Computed values

compound	space group	theory	remark	calculated band gap [eV]	experimental value
CsLiSnS2	C2/m	hybrid DFT (HSE06)	-	2.06	-
Cs4CuAuP2	C2/m	hybrid DFT (HSE06)	-	1.41	-
Rb4NaTl3Br8	R-3m	hybrid DFT (HSE06)	-	4.26	-
strontium bromoiodide	C2/m	hybrid DFT (HSE06)	-	5.08	SrIBr (Pnma): optical gap 5.7 eV (78 K)
BaSrSn4	F-43m	hybrid DFT (HSE06)	-	0.00	-
Ra3HfSn2O9	P-3m1	DFT (r2SCAN)	-	2.93	-
La8NiRuRh2	P2/m	DFT (r2SCAN)	-	0.00	-
YPd2In2	P4/nmm	DFT (r2SCAN)	-	0.00	-
K2PtF6	P-3m1	hybrid DFT (HSE06)	-	4.86	-
CrMn2As4	C2/m	DFT (r2SCAN)	-	0.00	-
Mg2SnSiN4	I-42m	GW (G0W0 from r2SCAN)	-	3.05	-
CsSr(N3)3	C2/c	hybrid DFT (HSE06)	-	5.10	-
Sn4SbP2	R-3m	r2SCAN+rVV10	-	0.00	-
In4GaBi2	Cmmm	r2SCAN+rVV10	-	0.00	-
Rb6I2BrCl2	C2/m	hybrid DFT (HSE06)	-	0.00	-
Ga2AsSe4	P4/nnc	hybrid DFT (HSE06)	-	2.17	-
Zr2RhAl	Amm2	DFT (r2SCAN)	-	0.00	-
PaHSI	R3m	hybrid DFT (HSE06)	-	2.23	-
V5MoRh2	Amm2	DFT (r2SCAN)	-	0.00	-
Zr5Ni2Al	I4/mmm	DFT (r2SCAN)	-	0.00	-
Na3TbMo2O6	C2/m	hybrid DFT (HSE06)	4f levels left out	3.54	-
CdZn2AsI3	Pm	r2SCAN+rVV10	-	1.87	-
NaCa2GaF8	Cmmm	hybrid DFT (HSE06)	-	8.57	-
ScUZr2N4	P2/m	hybrid DFT (HSE06)	-	0.00	-
C15H20O3	P-1	r2SCAN+rVV10	-	4.44	-
Ti2CF2 MXene	-	hybrid DFT (HSE06)	-	0.00	-
Rh4Pd5Ge4	I4/m	DFT (r2SCAN)	-	0.00	-
Rb2KScF6	I4/m	hybrid DFT (HSE06)	-	8.82	-
CsMg4Mn6O15	Im-3m	r2SCAN+U	-	0.00	-
C16H16N4OS	P-1	hybrid DFT (HSE06)	-	3.18	-
Ta2CoIrGe2	Pm	hybrid DFT (HSE06)	-	1.57	-
Y3Au	Cmcm	DFT (r2SCAN)	-	0.00	-